Calculated properties

Formula & Space group & experimental value & Functional & Threshold energy for strong absorption (10 per micrometer) [eV] & Reflectivity at 589 nm [%] & Refractive index n (λ = 589 nm) & Absorption index k at 589 nm & Refractive index n (λ = 193 nm) & Absorption index k at 193 nm \\
\hline
Ba2HgMoO6 & Fm-3m & - & PBEsol & 3.293 & 22.25 & 2.784 & 0.078 & 2.078 & 0.955 \\
K$_{2}$PbSnGeSe$_{4}$ & Cm & - & HSE06 & 1.799 & 30.94 & 3.269 & 0.842 & 1.133 & 1.820 \\
tetragonal bismuthyl bromide & P4/nmm & BiOBr (layered BiOBr, P4/nmm): refractive index 2.2 (nanostructure, at 1550 nm, in the basal plane, spectral ellipsometry) & MN15 & 5.741 & 15.32 & 2.286 & 0.000 & 3.429 & 0.895 \\
oxovanadium(V) phosphate & P4/nmm & - & rev-vdW-DF2 & 2.038 & 21.86 & 2.631 & 0.532 & 1.802 & 1.084 \\